| Compound | Symmetry | Case | Method | Result | experimental value |
|---|---|---|---|---|---|
| Ga2O3 | P-3m1 | - | r2SCAN | ε∞ (r2SCAN) 3.85 | Ga2O3 (C2/m): electronic permittivity = 3.61 |
| Cs10Si4Te3 | R3m | - | r2SCAN+rVV10 | net magnetization 0.00 μB/atom | - |
| Sn2In5Sc3Zn2O18 | P-1, No. 2 | - | r2SCAN | bulk elastic modulus 150 GPa | - |
| Ag2SrGeS4 | I-42m, No. 121 | - | HSE06+D3 | calculated bandgap 1.38 eV | band gap = 1.73 eV (tetragonal Ag2BaGeS4 type, powder, diffuse reflectance) |
| CsHf5Nb3Zn2Bi4 | Pmm2 | - | r2SCAN+rVV10 | volumetric mass density 9.67 g/cm³; cohesive energy of the solid 4.69 eV per atom; density of states at the Fermi energy 0.495 per eV per atom | - |
| Nb3N | Pnma, No. 62 | - | r2SCAN | net magnetization 0.00 μB/atom | - |
| Sn3Ag2PtNa3 | Cmc21, No. 36 | (312) surface | r2SCAN | surface energy per unit area 0.52 J/m^2 | - |
| HfLi2Cl6 | P-31m, No. 162 | (0001) surface | r2SCAN+rVV10 | semi-local DFT ionization potential (IP) 8.49 eV; semilocal electron affinity χ = E_vac − EC 4.34 eV | - |